Task: estimate the DFT-r2SCAN result for In2Ge5 [R-3m].
Answer: volume 21.8 Å^3/atom

Task: estimate the DFT-PBEsol result for Rb3K2LiSb2 [No. 166].
Answer: volume 38.6 Å^3/atom

Task: estimate the DFT-PBEsol result for Ge5SSe2Te2 [No. 166] (4 GPa).
Answer: volume 21.4 Å^3/atom

In the lab, Cu2P2O7 (C2/m) shows a volume of 10.91 Å³/atom (diffraction).
Q: What does DFT-PBEsol give for Cu2P2O7 [No. 14]?
A: The volume is 10.9 Å^3/atom.